DFT results

crystal, space group, system, functional, remark, result, measured
MgCu5S3Te3, P3m1, -, PBEsol, -, density of states within about 0.4 eV of the Fermi energy 0.651 states/eV per atom, -
InGa7Se7S, P3m1, +1% (0001) biaxial strain, HSE06@PBE, -, calculated smallest direct gap 1.363 eV, -
thortveitite-type Mn2V2O7, -, -2.4% biaxial (001) strain at constant perpendicular cell length, MN15, doubtful, calculated energy gap 4.2 eV, "unstrained Mn2V2O7 (beta, monoclinic thortveitite-like, C2/m): band gap 1.75 eV (powder, UV-vis diffuse reflectance)"
Ba2Ir2Al7In, P2/m, -, PBEsol, -, calculated energy gap 0.0 eV, -